Q: What does PET-OMAD-S (machine-learned potential) give for GeTi in P-3m1?
A: The E_f is 0.0 eV/atom.

Q: What does DFT (PBEsol) give for antifluorite K2S?
A: The mass density is 1.870 g/cc, the average distance from each atom to its closest neighbor is 3.168 angstrom, the a-axis length is 7.316 angstrom and the ⟨dNN⟩ (K site, 4-fold coordination) is 3.168 angstrom.
In experiments on it, the density is 1.805 g/cm³ (C1 (antifluorite)) and a = 7.39 Å (fluorite, X-ray diffraction).

Q: What does BLYP give for AlTi3 in P6_3/mmc (remark: doubtful: it includes the strain energy of another functional's geometry)?
A: The E_f is -0.3 eV/atom.
When it is measured, the formation enthalpy is -100 kJ/mol.

Q: What does DFT (r2SCAN) give for AlB2-type B2Zr?
A: The DOS within ~0.2 eV of EF is 0.100 states/eV per atom, the free-carrier plasma energy averaged over all directions is 4.466 eV, the Drude plasma frequency for light polarized in the basal plane is 4.527 eV, the Drude plasma frequency for light polarized along c is 4.340 eV, the direction-averaged ρλ is 23.80 10⁻¹⁶ Ω m² and the ρλ perpendicular to the c-axis is 23.07 10⁻¹⁶ Ω m².